Calculated properties

Q: What does r²SCAN+rVV10 give for tetragonal Cs2PdO2 (space group I4/mmm, no. 139)?
A: The density is 5.04 g/cm^3, the E_compound − E_competing phases is 99 meV per atom and the E_coh is 3.38 eV atom⁻¹.

Task: estimate the r²SCAN+rVV10 result for SrLa2GeTe2 (space group P-3m1).
Answer: density 5.65 g/cm^3, E_compound − E_competing phases 15 meV per atom and E_coh 4.91 eV atom⁻¹

Task: estimate the DFT-r2SCAN result for CaGd2Mg2Si3O12 (space group I41/acd) (remark: the magnetic order is undecided).
Answer: total magnetic moment per atom 0.00 μB/atom

Task: estimate the DFT-r2SCAN result for cubic zirconium(IV) nitride (space group I4132, no. 214).
Answer: volume 13.6 Å³ per atom
As measured, Zr3N4 (I-43d) has a volume of 10.94 Å³/atom (diffraction).

Q: What does DFT-r2SCAN give for orthorhombic Mn2AsTe (space group Pna21, no. 33)?
A: The total magnetic moment per atom is 2.25 μB/atom.

Q: What does DFT-r2SCAN give for cubic tantalum nitride (space group Pm-3m, no. 221)?
A: The volume is 12.6 Å³ per atom.
In the lab, TaN (P6/mmm) shows a volume of 11.31 Å³/atom (diffraction).

Q: What does DFT-r2SCAN give for the CoSn-type PtTl(0001) surface?
A: The surface formation energy is 0.57 J/m^2.

Q: What does r²SCAN+rVV10 give for rhombohedral InGa3(BO3)4 (space group R32, no. 155)?
A: The compression modulus is 204 GPa.